First-principles data

orthorhombic LiMn₂O₂F₃ (Cmcm) / PBE+U / unit-cell parameter a 3.789 angstrom / b-axis length 9.810 angstrom / length of lattice vector c 10.58 angstrom
GeSi2O6 (C222), -0.8% biaxial strain in the (010) plane / DFT (PBEsol) / unit-cell parameter a 5.131 angstrom / b-axis length 9.176 angstrom / length of lattice vector c 5.649 angstrom / calculated density 2.807 g/cm3 / ⟨dNN⟩ 1.637 angstrom / shortest Si nearest-neighbour distance 1.618 angstrom
monoclinic Fe₂WMoO₈ (P2), (010) biaxial strain, ε = -1.6% / DFT (PBE) / unit-cell parameter a 4.618 angstrom / b-axis length 5.813 angstrom / length of lattice vector c 4.900 angstrom / calculated density 6.558 g/cm3 / ⟨dNN⟩ 1.893 angstrom / shortest O nearest-neighbour distance 1.814 angstrom
orthorhombic ZrGeTe₄ (Cmc2₁) / r2SCAN meta-GGA / unit-cell parameter a 4.029 angstrom / b-axis length 16.76 angstrom / length of lattice vector c 11.15 angstrom / calculated density 5.946 g/cm3 / ⟨dNN⟩ 2.741 angstrom [expt.: a = 3.986, b = 15.95, c = 11.021 Å (orthorhombic layered, single crystal XRD, on the paper's own axes)]
rhombohedral K₄ZnP₂ (R-3m), (0001) biaxial strain, ε = +4.5% / DFT (PBEsol) / unit-cell parameter a 5.828 angstrom / length of lattice vector c 25.55 angstrom / calculated density 1.880 g/cm3 / ⟨dNN⟩ 2.832 angstrom / shortest Zn nearest-neighbour distance 2.197 angstrom / maximum first-shell bond length around zinc 2.197 angstrom [expt.: unstrained K4ZnP2 (R-3m): a = 5.664 Å (single crystal, single-crystal X-ray diffraction)]
β-GaSe (P63/mmc), +1% biaxial strain in the (0001) plane / PBE+D3(BJ) / unit-cell parameter a 3.809 angstrom / length of lattice vector c 15.85 angstrom / calculated density 4.960 g/cm3 / ⟨dNN⟩ 2.466 angstrom / shortest Ga nearest-neighbour distance 2.445 angstrom / maximum first-shell bond length around gallium 2.487 angstrom [expt.: unstrained GaSe (P63/mmc): a = 3.749, c = 15.907 Å; unstrained GaSe (hexagonal, P63/mmc): density = 5.03 g/cm³]
Fe2IrNi5 (I4/mmm), at 8 GPa / DFT (PBE) / unit-cell parameter a 5.020 angstrom / length of lattice vector c 7.188 angstrom / calculated density 10.95 g/cm3 / ⟨dNN⟩ 2.510 angstrom / shortest Ir nearest-neighbour distance 2.510 angstrom / maximum first-shell bond length around iridium 2.526 angstrom
In3As2Sb (P1) / r2SCAN meta-GGA / unit-cell parameter a 4.427 angstrom / b-axis length 7.671 angstrom / length of lattice vector c 11.71 angstrom / calculated density 5.558 g/cm3 / ⟨dNN⟩ 2.676 angstrom / shortest In nearest-neighbour distance 2.637 angstrom
FeSi2 (P4/mmm) / DFT (PBE) / unit-cell parameter a 2.712 angstrom / length of lattice vector c 5.154 angstrom / calculated density 4.907 g/cm3 / ⟨dNN⟩ 2.353 angstrom / shortest Fe nearest-neighbour distance 2.378 angstrom / maximum first-shell bond length around iron 2.378 angstrom [expt.: a = 2.69, c = 5.14 Å (α, tetragonal, Fe-deficient, many Fe vacancies), density = 4.74 g/cm³ (tetragonal, 298 K)]
Mo2CoNiSi2 (R-3m), +2% biaxial strain in the (0001) plane / DFT (PBEsol) / unit-cell parameter a 4.054 angstrom / length of lattice vector c 18.32 angstrom / calculated density 6.988 g/cm3 / ⟨dNN⟩ 2.346 angstrom / shortest Co nearest-neighbour distance 2.362 angstrom / maximum first-shell bond length around cobalt 2.449 angstrom
ZrTiPt2Si4 (Pm), +0.75% biaxial strain in the (010) plane / DFT (PBE) / unit-cell parameter a 5.296 angstrom / b-axis length 4.020 angstrom / length of lattice vector c 5.790 angstrom / calculated density 8.643 g/cm3 / ⟨dNN⟩ 2.572 angstrom / shortest Pt nearest-neighbour distance 2.520 angstrom
CaFCl (P63/mmc), +1.5% uniaxial strain along [1-100] / DFT (PBE) / unit-cell parameter a 3.959 angstrom / length of lattice vector c 8.400 angstrom / calculated density 2.791 g/cm3 / ⟨dNN⟩ 2.532 angstrom / shortest F nearest-neighbour distance 2.267 angstrom / maximum first-shell bond length around fluorine 2.278 angstrom
cubic Be₂Ti (Fd-3m), under 9 GPa pressure / r2SCAN meta-GGA / unit-cell parameter a 6.298 angstrom / calculated density 3.505 g/cm3 / ⟨dNN⟩ 2.355 angstrom [expt.: Be2Ti (C15 (Cu2Mg type), Fd-3m) at ambient pressure: a = 6.435 Å; Be2Ti (Fd-3m) at ambient pressure: density = 3.21 g/cm³ (powder, pycnometry)]
Mo4SSeTe6 (P3m1) / rev-vdW-DF2 / unit-cell parameter a 3.458 angstrom / length of lattice vector c 27.45 angstrom / calculated density 7.362 g/cm3 / ⟨dNN⟩ 2.653 angstrom
monoclinic Sr₂HfSnO₆ (C2/m), under 8 GPa pressure / DFT (PBEsol) / unit-cell parameter a 9.769 angstrom / b-axis length 5.643 angstrom / length of lattice vector c 5.701 angstrom / calculated density 7.391 g/cm3 / ⟨dNN⟩ 2.117 angstrom / shortest O nearest-neighbour distance 2.034 angstrom
tetragonal Ba₂ZrTiO₆ (P4/mmm) / DFT (PBE) / unit-cell parameter a 5.830 angstrom / length of lattice vector c 4.160 angstrom / calculated density 5.986 g/cm3 / ⟨dNN⟩ 2.206 angstrom / shortest Zr nearest-neighbour distance 2.080 angstrom / maximum first-shell bond length around zirconium 2.125 angstrom
YScInN3 (I4mm), +4.5% biaxial strain in the (110) plane / DFT (PBE) / unit-cell parameter a 3.372 angstrom / length of lattice vector c 14.81 angstrom / calculated density 5.752 g/cm3 / ⟨dNN⟩ 2.247 angstrom / shortest Sc nearest-neighbour distance 2.167 angstrom / maximum first-shell bond length around scandium 2.496 angstrom
rhombohedral ordered CdSe₀.₂₅Te₀.₇₅ (R3m), under 2 GPa pressure / DFT (PBE) / unit-cell parameter a 4.542 angstrom / length of lattice vector c 44.44 angstrom / calculated density 5.719 g/cm3 / ⟨dNN⟩ 2.755 angstrom / shortest Te nearest-neighbour distance 2.805 angstrom / maximum first-shell bond length around tellurium 2.829 angstrom
Ba2HfRuO6 (Fm-3m) / r2SCAN meta-GGA / unit-cell parameter a 8.161 angstrom / calculated density 7.945 g/cm3 / ⟨dNN⟩ 2.192 angstrom / shortest Hf nearest-neighbour distance 2.070 angstrom / maximum first-shell bond length around hafnium 2.070 angstrom
monoclinic ordered Ta₀.₅Nb₀.₅N (C2/m), (001) biaxial strain, ε = +1.5% / DFT (PBEsol) / unit-cell parameter a 12.37 angstrom / b-axis length 2.994 angstrom / length of lattice vector c 5.088 angstrom / calculated density 11.78 g/cm3 / ⟨dNN⟩ 2.184 angstrom / shortest N nearest-neighbour distance 2.166 angstrom
hexagonal FeIr₂NiC₂ (P-62m) / DFT (PBE) / unit-cell parameter a 8.561 angstrom / length of lattice vector c 2.999 angstrom
trigonal SnGe₂Se₃ (P-3m1), (0001) biaxial strain, ε = +1% / DFT (PBEsol) / unit-cell parameter a 4.059 angstrom / length of lattice vector c 9.795 angstrom / calculated density 5.950 g/cm3 / ⟨dNN⟩ 2.834 angstrom / shortest Sn nearest-neighbour distance 2.953 angstrom / maximum first-shell bond length around tin 2.953 angstrom
La2C3 (I-43d), -1% uniaxial strain along [111] / DFT (PBE) (remark: doubtful: the cells may differ in a second way, such as a distortion that only some of them made, so their differences needn't come from the stated change) / unit-cell parameter a 8.822 angstrom / calculated density 6.072 g/cm3 / ⟨dNN⟩ 1.872 angstrom / average transverse strain 0.583 % [expt.: unstrained La2C3 (I-43d): a = 8.81 Å (300 K, time-of-flight neutron powder diffraction); unstrained La2C3 (Pu2C3 type, I-43d): density = 6.07 g/cm³ (X-ray)]
Sr2HfFeO6 (Fm-3m) / r2SCAN meta-GGA / unit-cell parameter a 7.843 angstrom / calculated density 6.960 g/cm3 / ⟨dNN⟩ 2.075 angstrom / shortest Fe nearest-neighbour distance 1.879 angstrom / maximum first-shell bond length around iron 1.879 angstrom
tetragonal Cs₂NiO₂ (I4/mmm), (001) biaxial strain, ε = -0.8% / DFT (PBEsol) / unit-cell parameter a 4.318 angstrom / length of lattice vector c 13.47 angstrom / calculated density 4.715 g/cm3 / ⟨dNN⟩ 2.228 angstrom / shortest Cs nearest-neighbour distance 3.046 angstrom / maximum first-shell bond length around cesium 3.070 angstrom [expt.: unstrained Cs2NiO2 (I4/mmm): a = 4.407, c = 13.561 Å (298 K, powder X-ray diffraction)]
monoclinic InGa₂BN₄ (Cm) / DFT (PBEsol) / unit-cell parameter a 11.46 angstrom / b-axis length 3.106 angstrom / length of lattice vector c 5.415 angstrom / calculated density 6.163 g/cm3 / ⟨dNN⟩ 1.774 angstrom / conventional unit cell angle β 116.1 deg
tetragonal Nb₂WCrN₂ (P4mm) / DFT (PBE) / unit-cell parameter a 3.063 angstrom / length of lattice vector c 7.609 angstrom / calculated density 10.46 g/cm3 / ⟨dNN⟩ 2.121 angstrom
tetragonal Fe₃Pt₂Ni₃ (P-4m2) / DFT (PBE) / unit-cell parameter a 3.696 angstrom / length of lattice vector c 7.397 angstrom / calculated density 12.06 g/cm3 / ⟨dNN⟩ 2.594 angstrom
rhombohedral MgGePAs (R3m) / DFT (PBEsol) / unit-cell parameter a 4.015 angstrom / length of lattice vector c 20.32 angstrom / calculated density 3.562 g/cm3 / ⟨dNN⟩ 2.420 angstrom
hexagonal ordered Mg₀.₅Zn₀.₅O (P-6m2), +0.8% uniaxial deformation along [0001] / DFT (PBEsol) / unit-cell parameter a 3.467 angstrom / length of lattice vector c 4.315 angstrom / calculated density 4.498 g/cm3 / ⟨dNN⟩ 2.002 angstrom / shortest O nearest-neighbour distance 2.002 angstrom / maximum first-shell bond length around oxygen 2.158 angstrom
tetragonal Ca₂FeVO₆ (P4/mmm) / DFT (PBEsol) / unit-cell parameter a 3.754 angstrom / length of lattice vector c 7.399 angstrom / calculated density 4.507 g/cm3 / ⟨dNN⟩ 1.999 angstrom
tetragonal TaW₄GeSi₉ (I4mm) / DFT (PBE) / unit-cell parameter a 3.250 angstrom / length of lattice vector c 39.93 angstrom / calculated density 9.780 g/cm3 / ⟨dNN⟩ 2.628 angstrom